Calculated properties

PBE predicts that tetragonal pentavanadium trisilicide has a volume of 13.0 Å³/atom. As measured, V5Si3 (I4/mcm) has a volume of 13.21 Å³/atom (diffraction).
HSE06+D3 predicts that C4N4S4 (space group #12) has a calculated lowest direct bandgap of 2.83 eV, a ρ of 1.99 g/cm³ and a ΔE vs. competing phases of 339 meV per atom.